DFT results

1. TiNbVBi [I4/mmm]: HISS mean atomic volume 17.7 Å³/atom
2. 3R-InSe, at 3 GPa: B1WC calculated minimum direct band gap 1.180 eV; vs measured: InSe (rhombohedral, R3m) at ambient pressure: smallest direct gap = 1.35 eV
3. Zr2TiCu2In3 [Amm2]: r2SCAN E_form -0.28 eV/atom
4. CsKPbF6 [P3m1]: vdW-DF-C09 (remark: doubtful: the cell is unstable against strain in DFT) bulk modulus 33 GPa
5. tetragonal CaMgZn [I4mm, #107]: PBEsol calculated E_gap 0.00 eV
6. tetragonal AgCsH2I4 [I422, #97]: LDA mean atomic volume 30.1 Å³/atom
7. EuAgBi [P63mc]: mBEEF mean atomic volume 27.8 Å³/atom; vs measured: EuAgBi (P63/mmc): volume = 27.94 Å³/atom (diffraction)
8. tetragonal GaInSb2 [P-4m2, #115], +1.8% shear strain between [110] and [001]: PBE0 calculated minimum direct band gap 0.837 eV; vs measured: unstrained Ga0.5In0.5Sb (alloy, F-43m): band gap = 0.34 eV
9. tetragonal In2SiZr [I4/mmm, #139]: PBEsol electronic DOS in a window of about ±0.2 eV centered on the Fermi energy 0.526 states/eV per atom, mean magnitude of the group velocity on the Fermi surface 5.317 10⁵ m/s, G_H 45.88 GPa, Hill Young's modulus E_H 119.2 GPa, c11 164.6 GPa, c12 106.7 GPa
10. monoclinic O2Si [P21/c, #14], -0.75% biaxial strain in the (100) plane: non-SCC DFTB (tight binding) total energy per atom referenced to zero strain -0.041 meV atom⁻¹, mean in-plane stress (negative in compression) -0.170 GPa
11. trigonal AsF2O6PSe [P3, #143]: rVV10 harmonic mean of the directional hole effective masses 3.888 mₑ, G_H 17.74 GPa, Hill Young's modulus E_H 44.13 GPa, maximum zone-centre phonon frequency ω_max of the modelled cell 948.1 1/cm, mixing energy relative to SeP2O6F2 and SeAs2O6F2 in the P-3 structure 2.153 meV atom⁻¹, polycrystalline Poisson's ratio ν (Hill average) 0.244
12. SrHOBr [P63mc]: HSEsol+SOC calculated minimum direct band gap 5.536 eV, harmonic mean of the directional hole effective masses 1.099 mₑ, G_H 15.97 GPa, Hill Young's modulus E_H 42.05 GPa, c11 68.26 GPa, c12 31.32 GPa
13. Y4InAl [P-6m2], on the lattice of Sc4InAl: r2SCAN+SOC electronic DOS in a window of about ±0.2 eV centered on the Fermi energy 1.179 states/eV per atom
14. B3 BeS: HSE06 calculated minimum direct band gap 6.818 eV
15. tetragonal Mn3Ti2Y [P4/mmm, #123], on the lattice of YTi2Ru3: PBEsol (remark: doubtful) net spin moment 0.67 μ_B/atom
16. hexagonal CoNi5 [P-62m, #189]: r2SCAN (remark: without LO-TO splitting) top zone-centre optical mode 291 1/cm
17. trigonal As2Ga3N [P3m1, #156], at 1.5 GPa: MS-PBEl mean atomic volume 18.9 Å³/atom
18. Mn2Co4Al3In3 [I4/mmm]: r2SCAN (remark: doubtful: two programs disagree under PBEsol) crystal density 7.458 g/cc, mean nearest-neighbor separation 2.595 angstrom, lattice constant a 4.215 angstrom, c-axis length 19.32 angstrom
19. CaC2N2Se2 [C2/c], +1.2% uniaxial strain along [010]: PBEsol mean atomic volume 18.2 Å³/atom
20. rock-salt BaO [Fm-3m, #225], at 1 GPa: PBEsol (remark: without LO-TO splitting) top zone-centre optical mode 87 1/cm; vs measured: BaO (Fm-3m) at ambient pressure: highest zone-centre phonon = 146 cm⁻¹ (infrared TO mode)
21. hexagonal Al3IrNiZnZr3 [P-6, #174]: PET-OMat-S (machine-learned potential) (remark: doubtful: it relaxed to a cell whose proportions differ from the given one's by over 8%) mean atomic volume 17.1 Å³/atom
22. Ba2ZnF6 [P-3m1]: PBEsol lowest q = 0 optical phonon frequency ν_opt (minus sign if imaginary) -66.04 1/cm, average ε_∞ 2.773, long-wavelength refractive index n_∞ averaged over polarisation directions 1.665, n_e − n_o -0.002
23. orthorhombic Ga2Ge2In2Se3Te3 [Amm2, #38]: BEEF-vdW mean atomic volume 27.6 Å³/atom
24. monoclinic As4OsRu [P2/m, #10]: PET-MAD-S 1.6 (machine-learned potential) (remark: without LO-TO splitting) top zone-centre optical mode 312 1/cm
25. orthorhombic AgBiF2Se [Cmcm, #63]: HSE06 mean atomic volume 22.2 Å³/atom
26. hexagonal CaCo3GeSn [P-6m2, #187], on the lattice of CaRh3SnGe: r2SCAN (remark: doubtful) spin polarization P close to the Fermi level -18.28 %
27. triclinic Cu3Nb2Ni3Ru3Ta [P-1, #2]: r2SCAN average distance between Ta and its 12 nearest neighbours 2.657 angstrom
28. tetragonal PbSe2 [I4/mcm, #140], -0.75% biaxial strain in the (001) plane: r2SCAN strain component in the direction normal to (001) 0.697 %
29. rhombohedral GeSc2Se [R-3m, #166]: r2SCAN (remark: without LO-TO splitting) top zone-centre optical mode 261 1/cm
30. orthorhombic Ge2PbSn [Pmc21, #26], +0.8% biaxial strain in the (001) plane: r2SCAN+rVV10 electronic DOS in a window of about ±0.2 eV centered on the Fermi energy 0.066 states/eV per atom, total energy per atom referenced to zero strain 1.344 meV atom⁻¹, mean in-plane stress (negative in compression) 0.914 GPa
31. Cd4SnTe5 [Imm2]: DD-r2SCANH calculated E_gap 1.78 eV
32. rhombohedral AgBa2P [R-3m, #166]: vdW-DF3-opt1 E_form -0.67 eV/atom